Simulation summary

sodium metabismuthate (NaBiO3) [R3c, #161] | PBEsol | volume: 13.9 Å3/atom [measured: NaBiO3 (R-3): volume = 14.31 Å³/atom (diffraction)]
MgH2TeO5 [C2/c, #15] | PBEsol | volume: 11.8 Å3/atom
Hf3SnS8 [P2/m, #10] | WC | reciprocal of the direction-averaged inverse hole effective mass: 0.616 m₀
simple cubic elemental silicon | PET-MAD-S 1.6 (machine-learned potential) | volume: 15.7 Å3/atom [measured: Si (Fd-3m): volume = 20.02 Å³/atom (300 K, diffraction)]
Li2GeWO6 [R-3, #148], +2.4% biaxial strain in the (10-10) plane | PBE | c lattice constant: 13.55 angstrom | mass per unit volume: 5.993 g/cm^3 | mean nearest-neighbour distance: 1.940 angstrom | shortest bond length from O to its first coordination sphere: 1.903 angstrom | longest O bond length in the first coordination shell: 2.033 angstrom | strain along the (10-10) plane normal: -1.351 %
ReSb4 [P-1, #2] | PBEsol | N(E) within ~0.2 eV of E_F: 0.359 states/eV per atom
Ta3Ge4Si2 [C2, #5] | r2SCAN | lattice parameter a: 8.504 angstrom | unit-cell edge length b: 4.910 angstrom | c lattice constant: 6.680 angstrom | mass per unit volume: 10.59 g/cm^3 | mean nearest-neighbour distance: 2.605 angstrom | cell angle beta (conventional cell): 90.16 degrees
ScGaAl2N4 [Pm] | mBJ (remark: doubtful) | reciprocal of the direction-averaged inverse hole effective mass: 2.132 m₀
2H-silver gallate [P6_3/mmc, #194] | PBE | calculated VBM–CBM gap: 0.59 eV [measured: AgGaO2 (α, R-3m): band gap = 2.4 eV]
Ag2ZnNiF7 [Imma, #74] | PBE+U | lattice parameter a: 7.298 angstrom | unit-cell edge length b: 10.80 angstrom | c lattice constant: 7.458 angstrom
RuIrO4 [Cmmm, #65], -2.25% biaxial strain in the (100) plane | PBEsol | N(E) within ~0.2 eV of E_F: 0.463 states/eV per atom | elastic strain energy: 25.58 meV per atom | average in-plane stress (σ_xx + σ_yy)/2 (tensile > 0): -17.85 GPa
Ni2GaSb [Pmn2_1, #31], +1.2% uniaxial strain along [001] | MACE-MPA-0 (machine-learned potential) | volume: 15.6 Å3/atom
Ba2ZrTiO6 [Pmm2], -2.25% biaxial strain in the (001) plane | AM05 | calculated direct band gap: 2.931 eV
Al3As2Sb [P3m1, #156] | PBE | reciprocal of the direction-averaged inverse hole effective mass: 0.219 m₀ | modulus of rigidity (Hill average): 35.01 GPa | Hill-averaged Young's modulus: 87.80 GPa | elastic tensor component C11: 111.3 GPa | elastic tensor component C12: 35.36 GPa
zirconium(IV) oxide (ZrO2) [P4_2/nmc, #137], at 2.5 GPa | PBEsol | calculated direct band gap: 4.134 eV [measured: ZrO2 (tetragonal, P42/nmc): smallest direct gap = 5.87 eV (film, nanostructure, 5 nm layers in Al2O3 nanolaminate, Al2O3 absorption subtracted, optical transmission and reflection)]
ordered In0.75Al0.25N [C2/m, #12], +2% uniaxial strain along [001], other dimensions held | HSE06@PBE | calculated VBM–CBM gap: 1.40 eV
CuGaSeTe [Cc, #9], +2% biaxial strain in the (100) plane | PET-OMAD-S (machine-learned potential) | elastic strain energy: 6.854 meV per atom | average in-plane stress (σ_xx + σ_yy)/2 (tensile > 0): 2.222 GPa
Pb2ZnN2 [I4/mmm, #139], at 5 GPa | LDA | calculated VBM–CBM gap: 0.00 eV
HfZr3O8 [P-42m] | PBEsol (remark: doubtful) | reciprocal of the direction-averaged inverse hole effective mass: 1.636 m₀
Ga4Se3S [P3m1] | PBE+D3(BJ) | formation energy from the elements: -0.60 eV/atom
HfTaAl3C4 [P-6m2] | PET-OMat-S (machine-learned potential) (remark: without LO-TO splitting) | ω_max(Γ): 825 1/cm
ReSTe [F-43m, #216] | PBEsol | incompressibility: 81 GPa
Cd4P6ICl [C2], +1.6% biaxial strain in the (010) plane | r2SCAN | longest P bond length in the first coordination shell: 2.206 angstrom | strain along the (010) plane normal: -1.298 %
TiNb2Mo3Co7 [R3m, #160] | MACE-MPA-0 (machine-learned potential) | wavenumber of the lowest-lying optical phonon at the Brillouin zone centre (negative if imaginary): 75.44 1/cm
MgNiFe4O8 [R3m, #160], -0.8% biaxial strain in the (0001) plane | r2SCAN (remark: not the ground state) | magnetic moment per atom: 1.57 Bohr magnetons per atom [measured: MgNiFe4O8 (alloy, Fd-3m): saturation moment per atom = 0.2132 μB (nanostructure, 5 K, SQUID saturation magnetization)]
Sr3Fe2O5Br2 [I4/mmm, #139], +2.25% uniaxial strain along [001], other dimensions held | PBE+D3(BJ) | N(E) within ~0.4 eV of E_F: 0.337 states/eV per atom | spin polarization near the Fermi level: -26.11 % | highest spin moment of any atom: 3.280 Bohr magnetons | elastic strain energy: 0.655 meV per atom | uniaxial stress (tension positive): 0.735 GPa [measured: unstrained Sr3Fe2O5Br2 (I4/mmm): ordered moment = 4.08 μB (for Fe, 4 K, neutron powder diffraction)]
GaAlAs2 [P3m1], -1% biaxial strain in the (0001) plane | SevenNet-0+D3(BJ) (machine-learned potential) | wavenumber of the lowest-lying optical phonon at the Brillouin zone centre (negative if imaginary): 72.40 1/cm
Ti2CoCu [P4/mmm, #123] | EAM (force field) | elastic tensor component C44: 87.71 GPa | Poisson's ratio (Voigt–Reuss–Hill average): 0.377
ordered Si0.5Ge0.5 [P6_3/mmc, #194], +2.4% uniaxial strain along [11-20], other dimensions held | PBEsol | wavenumber of the lowest-lying optical phonon at the Brillouin zone centre (negative if imaginary): 58.78 1/cm
hcp aluminium, -0.5% biaxial strain in the (0001) plane | r2SCAN (remark: without LO-TO splitting) | ω_max(Γ): 336 1/cm
TaWAs2 [Pmm2, #25], -2.4% biaxial strain in the (100) plane | r2SCAN (remark: without LO-TO splitting) | ω_max(Γ): 288 1/cm
FeCo2CSn [P4/mmm, #123] | PBE | formation energy from the elements: 0.00 eV/atom